CaVO2 in R-3m by r2SCAN+U => volume 11.6 Å3/atom
triclinic CaSi2O5 by r2SCAN, quasi-harmonic to first order => αV/3 at room temperature (r2SCAN) 8.3 10⁻⁶/K, average linear thermal expansion coefficient from 300 to 1000 K calculated with r2SCAN 9.9 10⁻⁶/K, mode-averaged Grüneisen parameter at room temperature calculated with the r²SCAN functional 1.13, isochoric temperature derivative of pressure at room temperature from r2SCAN 2.88 MPa/K
HfNi5 in F-43m by OFR2 => D_calc 10.95 g/cc, total density of states (TDOS) at EF 1.09 per eV per atom
L12 LaSn3 in Pm-3m by r2SCAN+rVV10 => volume 27.2 Å3/atom [experimental value: volume 27.34 Å³/atom (diffraction)]
SrCaAl2Si2N6 in P1, (011) surface by r2SCAN+rVV10 => surface energy 1.99 J/m^2
Sr2Cu2ZrS5 in C2/m by r²SCAN => magnetization M 0.00 μB/atom
ScCu2Si2 in I4/mmm by r²SCAN => D_calc 5.23 g/cc, energy above the convex hull of competing phases -35 meV/atom, cohesive energy of the solid 4.76 eV/atom, total density of states (TDOS) at EF 0.20 per eV per atom
ordered AgGa0.5Al0.5O2 in P-3m1 by r²SCAN => formation energy per atom -1.79 eV/atom
La2MgMnO6 in P21/c by r²SCAN => maximum atomic magnetic moment μ_max 2.47 μ_B, saturation magnetisation μ_0M_s 0.00 T, energy change from FM to the most stable non-FM ordering -5 meV per magnetic atom
Mg2HgF6 in P-31m by an optimally tuned hybrid (PBE-based) => tuned fraction of short-range exact exchange 43.8 %, position variance ⟨r²⟩ − ⟨r⟩² of the tuning Wannier function 0.55 Å²
LaMg4Cu(30-31) surface in P-62m by r²SCAN => surface energy 0.96 J/m^2
ZrGe in Pnma by r2SCAN+rVV10 => modulus of elasticity in shear 78 GPa, Young's modulus (Y) 196 GPa
ordered Ga0.875Al0.125As in F-43m by r²SCAN => volume 22.8 Å3/atom
Ge2Se3 in P-3m1 by PBEsol => resistivity of a square wire of width 8 nm at room temperature 57.8 μΩ-cm
NaCaMgFeSi4O12 in C2 by r2SCAN+U, with HSE06's ε∞ => highest piezoelectric coupling k² for thickness-longitudinal vibration 1.0 %, piezoelectric voltage coefficient g33 along the direction of its maximum 32.9 mV m/N, maximum energy harvesting figure of merit e31,f²/ε 0.9 GPa, highest piezoelectric coupling k² for thickness-shear vibration 1.8 %
low-temperature GeS2 in Fdd2 by HSE06+D3 => calculated Eg^dir 3.63 eV, calculated band gap with SOC 3.56 eV, D_calc 3.09 g/cc, energy above the convex hull of competing phases 12 meV/atom [experimental value: density 2.94 g/cm³ (orthorhombic, single crystal); GeS2 (amorphous): optical gap 3.15 eV]